{"compound": "ordered ZnS0.75Se0.25", "space_group": "P3m1", "system": "V_Zn (q = 0) (site 4 of 4), 32-atom supercell, referenced to the pure elements", "method": "PET-OMat-S (machine-learned potential)", "formation enthalpy [eV]": 3.81}
{"compound": "WZrC2", "space_group": "P-6m2", "system": "(11-20) slab, film thickness 6.1 Å", "method": "AM05", "remark": "doubtful: it includes the strain energy of another functional's geometry", "surface energy [J m⁻²]": 2.75}
{"compound": "CdKSb", "space_group": "P4/nmm", "method": "r²SCAN", "a-axis lattice constant [Å]": 4.828, "length of lattice vector c [Å]": 8.282, "observed": "a = 4.778, c = 8.277 Å (tetragonal, powder XRD)"}
{"compound": "K2OsBr6", "space_group": "Fm-3m", "system": "neutral Os vacancy, 36-atom cell", "method": "GGA-PBEsol", "mean radial shift ⟨Δr⟩ of the defect's first neighbours (negative if inward) [Å]": 0.213, "max. displacement of host atoms [Å]": 0.427}
{"compound": "HfPdBi", "space_group": "I4mm", "system": "neutral Bi-on-Pd antisite, 27-atom cell, from the pure elements", "method": "GGA-PBE", "formation enthalpy [eV]": 2.14}
{"compound": "AlTh2H4", "space_group": "I4/mcm", "system": "V_H (q = 0), 42-atom supercell, referenced to the pure elements", "method": "MACE-MPA-0 (machine-learned potential)", "formation enthalpy [eV]": 0.62}
{"compound": "NiFe2Ru", "space_group": "P4/mmm", "system": "(110) slab, film thickness 4.2 Å", "method": "GGA-PBE", "work function φ [eV]": 4.43}
{"compound": "ordered Sn0.5Si0.5O2", "space_group": "P2_1", "system": "O_i (q = 0), 24-atom supercell, referenced to the pure elements", "method": "GGA-PBEsol", "formation enthalpy [eV]": 1.41}
{"compound": "Al4P3As", "space_group": "R3m", "system": "(11-20) surface, 7.9 Å film", "method": "GGA-PBE", "calculated E_gap [eV]": 1.32}
{"compound": "Ga4PtRhLi2", "space_group": "R-3m", "system": "In_Ga (14-fold site), in-plane biaxial strain of +2%, (0001) orientation (pseudocubic {111}), 1-in-16 substitution", "method": "r²SCAN", "average DOS within approximately ±0.4 eV of the Fermi level [states/eV per atom]": 0.318}
{"compound": "CdIn2Se4", "space_group": "I-42m", "method": "HSE06@PBE", "calculated E_gap [eV]": 1.49, "observed": "CdIn2Se4 (α, P-42m): band gap 1.55 eV (indirect, photoconductivity)"}
{"compound": "YSc3InN5", "space_group": "Cm", "method": "SevenNet-0 (machine-learned potential)", "volume [Å^3/atom]": 12.4}
{"compound": "PbGeSi8", "space_group": "Cm", "method": "GGA-PBE", "remark": "doubtful", "average DOS within approximately ±0.4 eV of the Fermi level [states/eV per atom]": 0.113}
{"compound": "Sr2HfSiO6", "space_group": "Fm-3m", "system": "(110) surface, 10.9 Å film", "method": "GGA-PBEsol", "electron affinity (EA) [eV]": 3.73}
{"compound": "Ta3CN2", "space_group": "R32", "system": "V_N (q = 0), 24-atom supercell, referenced to the pure elements", "method": "PET-OMat-S (machine-learned potential)", "formation enthalpy [eV]": 4.28}
{"compound": "GeCrTe3", "space_group": "R-3", "method": "rev-vdW-DF2", "volume [Å^3/atom]": 27.8, "observed": "volume 27.36 Å³/atom (270 K, diffraction)"}
{"compound": "ZnSe", "system": "(110) slab, film thickness 10.0 Å", "method": "PET-OMAD-S (machine-learned potential)", "surface energy [J m⁻²]": 0.40, "observed": "surface energy 0.6 J/m² ((110) face, fracture energy, fracture experiments)"}
{"compound": "Be2CaGe2", "space_group": "P4/nmm", "system": "Ga_Ge (4-fold site), 25% Ga substitution", "method": "GGA-PBE", "average DOS within approximately ±0.4 eV of the Fermi level [states/eV per atom]": 0.174}
{"compound": "ordered Hf0.5Zr0.5Se2", "system": "2D slab", "method": "optB88-vdW", "electron affinity (EA) [eV]": 5.31}
{"compound": "Ga2In2Se3Te", "space_group": "R3m", "system": "Ga_i (q = 0), 32-atom supercell, referenced to the pure elements", "method": "PBE+D3", "remark": "doubtful: it includes the strain energy of another functional's geometry", "formation enthalpy [eV]": 1.32}
{"compound": "ordered Mg0.625Hg0.375", "space_group": "P6_3/mcm", "system": "Hg_Mg (q = 0) (8-fold site), Mg-rich limit, 32-atom supercell", "method": "GGA-PBE", "formation enthalpy [eV]": 1.03}
{"compound": "ordered Sn0.25Si0.75", "space_group": "P3m1", "system": "Bi_Sn, 1 in every 9 substituted", "method": "SevenNet-0 (machine-learned potential)", "substitutional energy [eV]": 0.74}
{"compound": "GaAl5As6", "space_group": "C2/m", "system": "neutral Ga-on-Al antisite (site 3 of 3), 36-atom cell, from the pure elements", "method": "GGA-PBE", "formation enthalpy [eV]": 0.59}
{"compound": "ordered HgS0.2Se0.8", "space_group": "R3m", "method": "GGA-PBEsol", "K0 [GPa]": 53}
{"compound": "PrCuO2", "space_group": "R-3m", "method": "GGA-PBE", "a-axis lattice constant [Å]": 3.746, "length of lattice vector c [Å]": 17.13, "D_calc [g/cc]": 5.657, "average nearest-neighbor distance ⟨dNN⟩ [Å]": 1.966, "minimum nearest-neighbour distance [Å]": 1.823, "observed": "a = 3.752, c = 17.086 Å (delafossite)"}
{"compound": "V2CO", "space_group": "R-3m", "system": "(11-20) slab, film thickness 5.9 Å", "method": "PET-OMat-S (machine-learned potential)", "surface energy [J m⁻²]": 1.95}
{"compound": "TiGeC2", "space_group": "P6_3mc", "system": "In_Ge, 1 in every 8 substituted", "method": "LDA", "calculated widest gap in the density of states around EF [eV]": 0.659, "calculated gap between the highest occupied and lowest unoccupied levels [eV]": 0.000}
{"compound": "In5As4Sb", "space_group": "I-4m2", "system": "(100) surface, 6.6 Å film", "method": "r²SCAN", "remark": "doubtful: it includes the strain energy of another functional's geometry", "surface energy [J m⁻²]": 0.57}
{"compound": "wurtzite Si0.5Ge0.5", "method": "GGA-PBEsol", "volume [Å^3/atom]": 21.2}
{"compound": "BaSrZrRuO6", "space_group": "F-43m", "method": "LAK", "magnetic moment [μB per atom]": 0.20}
{"compound": "Li2Sr2CTe", "space_group": "Pmn21", "method": "GGA-PBEsol", "a-axis lattice constant [Å]": 4.110, "unit-cell edge length b [Å]": 7.514, "length of lattice vector c [Å]": 8.453, "D_calc [g/cc]": 4.182, "average nearest-neighbor distance ⟨dNN⟩ [Å]": 2.526, "minimum nearest-neighbour distance [Å]": 2.223}
{"compound": "2H-SnS2", "space_group": "P-3m1", "system": "2D slab, 4L", "method": "PBE+D3(BJ)", "cleavage energy Ecl [J m⁻²]": 0.34}